O<sub>12</sub>ReV<sub>6</sub> (R-3) by PBE+U => mean atomic volume 10.7 Å³ per atom
monoclinic zirconia (P2<sub>1</sub>/c), -0.75% isotropic strain within the (010) plane by rigid-ion Morse (force field) => mean atomic volume 11.7 Å³ per atom; vs experiment: unstrained ZrO2 (P21/c): volume 11.70 Å³/atom (diffraction)
Mg2CdZnO4 (P4/mmm), -2% biaxial strain in the (110) plane by PBEsol => mean atomic volume 10.4 Å³ per atom
Nd<sub>2</sub>O<sub>6</sub>VZn (P4/mmm) by PBEsol => mean atomic volume 11.4 Å³ per atom
C<sub>2</sub>Ge<sub>2</sub>PbSi<sub>3</sub> (Cmm2), -1% [001] uniaxial strain by PET-MAD-S 1.6 (machine-learned potential) => mean atomic volume 16.9 Å³ per atom
BC8 germanium by vdW-DF => mean atomic volume 24.4 Å³ per atom; vs experiment: Ge (Fd-3m): volume 22.64 Å³/atom (298 K, diffraction)
ordered BiSbSe<sub>1.5</sub>S<sub>0.5</sub>Te (Pm) by LDA => mean atomic volume 27.8 Å³ per atom
GdTh (Pm-3m) by PBEsol (remark: not the ground state) => mean atomic volume 30.3 Å³ per atom
TaTi (P-3m1) by EAM (force field) => mean atomic volume 17.8 Å³ per atom
AgCa<sub>2</sub>Sn (Amm2), +2.4% isotropic strain within the (100) plane by revPBE => mean atomic volume 30.3 Å³ per atom
In2Ga2AlN5 (C2221), -1% uniaxial strain along [010] by GFN1-xTB (tight binding) => mean atomic volume 14.3 Å³ per atom
K2NiF4-type barium orthostannate, -3.6% isotropic strain within the (001) plane by CHGNet 0.3.0+D3(BJ) (machine-learned potential) => mean atomic volume 16.0 Å³ per atom; vs experiment: unstrained Ba2SnO4 (I4/mmm): volume 16.17 Å³/atom (diffraction)
Cu<sub>3</sub>Ni<sub>3</sub>Sn<sub>2</sub> (Pm), -1% [100] uniaxial strain by LDA => mean atomic volume 12.6 Å³ per atom
TiWN (P3m1) by PBE => mean atomic volume 12.3 Å³ per atom
Hf<sub>2</sub>N<sub>3</sub>V (P2/m), -2.4% isotropic strain within the (001) plane by MACE-MPA-0 (machine-learned potential) => mean atomic volume 10.6 Å³ per atom
PbSe<sub>2</sub>Ta (P-6m2), under 1 GPa by revPBE => mean atomic volume 25.0 Å³ per atom; vs experiment: PbSe2Ta (P-6m2) at ambient pressure: volume 23.96 Å³/atom (diffraction)
CNNbTa (P3m1), -3.6% isotropic strain within the (10-10) plane by r²SCAN => mean atomic volume 13.3 Å³ per atom
half-Heusler TiCoSb (F-43m), at 2 GPa by MACE-MPA-0 (machine-learned potential) => mean atomic volume 16.8 Å³ per atom
C<sub>2</sub>CaK<sub>2</sub>O<sub>6</sub> (R-3m), -1% isotropic strain within the (0001) plane by PBE => mean atomic volume 14.3 Å³ per atom; vs experiment: unstrained C2CaK2O6 (R-3m): volume 13.83 Å³/atom (diffraction)
PbZnSe2 (R-3m) by PET-MAD-S 1.6 (machine-learned potential) => mean atomic volume 23.7 Å³ per atom
NdO<sub>3</sub>V (Pm-3m), under 6 GPa by PBEsol => mean atomic volume 10.7 Å³ per atom; vs experiment: NdO3V (Pm-3m) at ambient pressure: volume 11.77 Å³/atom (diffraction)
1H-CaAlSi (P-6m2), +1.5% biaxial strain in the (0001) plane by r²SCAN => mean atomic volume 22.9 Å³ per atom
CaMoO<sub>3</sub> (Cmcm), -3% isotropic strain within the (001) plane by PBEsol => mean atomic volume 10.6 Å³ per atom; vs experiment: unstrained CaMoO3 (Pnma): volume 11.84 Å³/atom (diffraction)
ordered Na<sub>0.5</sub>Li<sub>0.5</sub>GeTaO<sub>5</sub> (C2), under 2 GPa by PBEsol => mean atomic volume 12.2 Å³ per atom
ordered In<sub>0.5</sub>Ga<sub>0.5</sub>P<sub>0.5</sub>Sb<sub>0.5</sub> (P3m1), +1.6% isotropic strain within the (0001) plane by PET-OMAD-S (machine-learned potential) => mean atomic volume 27.5 Å³ per atom
Al<sub>6</sub>MoTi (P4/mmm), -1% [001] uniaxial strain by PBE => mean atomic volume 15.3 Å³ per atom
CdIn2GeO6 (P-6m2), at 16 GPa by MACE-MPA-0 (machine-learned potential) => mean atomic volume 12.2 Å³ per atom
CaHBO3 (P21/c) by MACE-MPA-0 (machine-learned potential) => mean atomic volume 11.0 Å³ per atom; vs experiment: volume 10.61 Å³/atom (diffraction)
ordered W<sub>0.75</sub>Mo<sub>0.25</sub>Fe<sub>2</sub> (P3m1), -2% isotropic strain within the (10-10) plane by EAM (force field) => mean atomic volume 12.6 Å³ per atom
Hf<sub>2</sub>N<sub>4</sub>NbV (C2/m), -1.6% [010] uniaxial strain by SevenNet-l3i5 (machine-learned potential) => mean atomic volume 10.8 Å³ per atom
Al<sub>4</sub>BiP<sub>2</sub>Sb (Pmm2) by PET-OMAD-S (machine-learned potential) => mean atomic volume 24.9 Å³ per atom
ordered Mg<sub>0.5</sub>Zn<sub>0.5</sub>O (P3m1), +1% isotropic strain within the (11-20) plane by PBEsol => mean atomic volume 12.0 Å³ per atom